Simulation summary

Stillinger-Weber (force field) run on 4H-ZnS, -0.75% biaxial strain parallel to (0001) (remark: without LO-TO splitting) finished: highest optical phonon frequency at Γ = 478 1/cm [expt.: unstrained ZnS (F-43m): highest zone-centre phonon = 277 cm⁻¹ (Raman scattering at room temperature)]